Simulation summary

hafnium niobium carbide Hf3Nb3C4 (P3m1) by r2SCAN => ΔHf -0.7 eV/atom
ferroelectric LiNbO3 (R3c), started as Cc by PBEsol => ΔHf -2.7 eV/atom; vs lab value: formation enthalpy -1365.2 kJ/mol (hexagonal, 298 K)
Sc2GaN3 (P-3m1), +2.4% biaxial strain in the (0001) plane by PET-MAD-S 1.6 (machine-learned potential) => average volume per atom 11 Å^3/atom
silver copper mercury iodide AgCuHgI4 (P222) by PBE => orientationally averaged effective hole mass (harmonic average) 0.541 m0, modulus of rigidity (Hill average) 6.86 GPa, Young's modulus (Voigt–Reuss–Hill average) 17.84 GPa, polycrystalline longitudinal sound velocity 2.084 km/s, aggregate shear-wave velocity VS 1.112 km/s
barium ruthenium niobium oxide Ba2RuNbO6 (P4/mmm) by MACE-MPA-0 (machine-learned potential) => average volume per atom 14 Å^3/atom
scandium gallium aluminum nitride ScGaAl2N4 (P-42m), pressurized to 15 GPa by LDA => average volume per atom 11 Å^3/atom
anhydrite (CaSO4) (Cmcm), biaxial ε∥ = -3%, (010) plane by PBEsol => lattice parameter along the a axis 6.784 angstrom, b-axis lattice constant 6.288 angstrom, lattice parameter c 6.793 angstrom, ρ 3.121 g/cm³, avg. NN distance rNN 1.609 angstrom, minimum distance from S to its nearest neighbors 1.480 angstrom; vs lab value: CaSO4 (Cmcm): a = 6.993, b = 6.241, c = 7.001 Å (diffraction, on the paper's own axes); unstrained CaSO4 (Cmcm): density 2.96 g/cm³ (anhydrous)
SnSbF (P-6m2) by LDA (remark: doubtful) => mean Fermi speed 6.992 10⁵ m/s
Fe (Fm-3m) by WC (remark: doubtful) => magnetic moment per atom 0.0 μB per atom; vs lab value: Fe (Im-3m): saturation moment per atom 2.22 μB (magnetization)
intermetallic Co3Al5 (Pm) by PBEsol => average volume per atom 13 Å^3/atom
intermetallic Co2PtRh (Cmmm) by LDA => magnetic moment per atom 1.1 μB per atom
intermetallic Fe2Co2Ni (R3m), -4.5% (0001) biaxial strain, out-of-plane dimension fixed by MEAM (force field) => energy relative to the unstrained structure 75.39 meV/atom, mean in-plane stress (negative in compression) -26.83 GPa
Ag5PS4Cl2 (Amm2), biaxial ε∥ = +1.6%, (010) plane by PBE => lattice parameter along the a axis 7.566 angstrom, b-axis lattice constant 11.08 angstrom, lattice parameter c 6.454 angstrom, ρ 4.723 g/cm³, avg. NN distance rNN 2.354 angstrom, minimum distance from Cl to its nearest neighbors 2.617 angstrom; vs lab value: Ag5PS4Cl2 (Amm2): a = 7.44, b = 11.17, c = 6.3 Å (single crystal, 296 K, single-crystal X-ray diffraction, on the paper's own axes)
Bi4FeAl7O18 (P2) by PBE+U => maximum atom-resolved spin moment 4.300 μB
rhenium chloride ReCl6 (R-3) by LDA => N(E) within ~0.2 eV of EF 0.847 states/eV per atom, DOS spin polarization near EF 13.10 %, maximum atom-resolved spin moment 0.242 μB
TiSSe, sheet, +3% biaxial strain in its plane by PET-OMat-S (machine-learned potential) => softest optical mode frequency at q = 0 (negative if unstable) 28.07 cm⁻¹